Computed values

GeSi2 (space group I-4m2), under biaxial strain of +1% in the (001) plane by Tersoff (force field) (remark: without LO-TO splitting) -> highest optical phonon frequency at Γ 506 cm-1
fcc La (space group Fm-3m) by DFT-PBEsol -> bulk modulus K 28 GPa [observed: bulk modulus = 23.1 GPa (fcc)]
SnSi3C2Ge2 (space group Cm) by DFT-PBEsol -> volume per atom 16.6 Å^3/atom
Sr3CdNb2O9 (space group P-3m1), in the Sr3MgNb2O9 lattice by DFT (LDA) -> calculated min. direct gap 2.909 eV
B1 yttrium antimonide by DFT-r2SCAN -> bulk modulus K 64 GPa [observed: bulk modulus = 58 GPa (synchrotron powder X-ray diffraction under pressure)]
HfIr2NiSi4 (space group Pm), +1.6% (010) biaxial strain, out-of-plane dimension fixed by MS2 -> DOS within ~0.2 eV of E_F 0.514 states/eV per atom
VReS2Se2 (space group P-6m2) by rev-vdW-DF2 -> total magnetic moment per atom 0.13 μB/atom
Ba2BiNbO6 (space group Fm-3m) by DFT-PBE -> C44 37.22 GPa, Poisson's ratio (Voigt–Reuss–Hill average) 0.314, longitudinal acoustic velocity (polycrystalline average) 5.326 km/s, v_t (polycrystal) 2.773 km/s, Debye temperature from elastic wave velocities 364.6 K
Eu3Pt4Ge16 (space group I4/mmm) by PBE+U -> volume per atom 21.3 Å^3/atom
Ruddlesden–Popper bilayer strontium ruthenate (space group I4/mmm), uniaxial strain ε = -0.75% along [110] by DFT-PBE -> total magnetic moment per atom 0.33 μB/atom
Mn3S2Se (space group I-4m2), spins ferromagnetic by DFT-PBE -> largest local magnetic moment (spin contribution) 4.259 μB
Pb4SSe3 (space group I4/mmm) by PW91 (remark: doubtful: the gap is so narrow that the bands may be inverted) -> conduction-band effective mass 0.13 m0
ZrTiN2 (space group R-3m), +3% (0001) biaxial strain, out-of-plane dimension fixed by DFT-PBEsol -> mean nearest-neighbor separation 2.227 Å, shortest N–X distance (X in the first shell) 2.186 Å, longest N bond length in the first coordination shell 2.289 Å
ScPtZn (space group Cmcm) by PET-OMat-S (machine-learned potential) -> E_form -0.94 eV atom⁻¹
SnGe3Si2N8 (space group Pm), under biaxial strain of +1% in the (001) plane by PET-OMat-S (machine-learned potential) -> volume per atom 12.7 Å^3/atom
WNb3 (space group P4/mmm), under biaxial strain of +0.8% in the (100) plane by DFT-PBE -> DOS within ~0.2 eV of E_F 1.079 states/eV per atom